According to r2SCAN+D3(BJ), GaAlN2 (space group P4/nmm) (at 8 GPa) has a computed lowest direct bandgap of 3.039 eV.

At the r2SCAN level, monoclinic Si2GeC (space group Cm) shows a formation energy per atom of 0.81 eV per atom.

At the r2SCAN+D3(BJ)-ATM+SOC level, Cr3Si-type Ta3Si shows an atomic volume of 16.4 Å3/atom.

According to r2SCAN, Pb4MgS5 (space group R-3m) has an orientationally averaged effective hole mass (harmonic average) of 0.194 m₀.

According to PBEsol, Co2NiGe2 (space group R3m) (-0.8% uniaxial strain along [11-20]) has a DOS within ~0.2 eV of EF of 0.498 states/eV per atom, a ΔE vs. the undeformed cell of 0.365 meV per atom and an axial stress under uniaxial loading (tensile positive) of -1.242 GPa.

According to PBEsol, tetragonal Ti2Rh (space group I4/mmm) (-1.2% (001) biaxial strain) has a wavenumber of the lowest-lying optical phonon at the Brillouin zone centre (negative if imaginary) of 181.5 cm-1.

According to r2SCAN, monoclinic MgCu2SiSeTe3 (space group Cm) (+0.75% (001) biaxial strain) has a wavenumber of the lowest-lying optical phonon at the Brillouin zone centre (negative if imaginary) of 53.01 cm-1.

At the PBEsol level, HgZnSe2 (space group Cm) (at 1 GPa) shows a wavenumber of the lowest-lying optical phonon at the Brillouin zone centre (negative if imaginary) of 20.18 cm-1.

According to mBEEF, orthorhombic YTiB4 (space group Immm) (at the lattice parameters of YZrB4) has a DOS within ~0.2 eV of EF of 0.256 states/eV per atom.

At the PBEsol level, triclinic Y3ScS8 (space group P1) shows a me* of 0.42 m₀.

At the PBEsol+D3 level, orthorhombic disodium selenide (space group Fdd2) shows an atomic volume of 23.6 Å3/atom. As measured, Na2Se (Fm-3m) has a volume of 26.31 Å³/atom (diffraction).

At the HSE06 level, tetragonal Sc3Ag2Zn (space group P4/mmm) (at the lattice parameters of Sc3Ni2Zn) (remark: without LO-TO splitting) shows an ω_max(Γ) of 278 cm-1.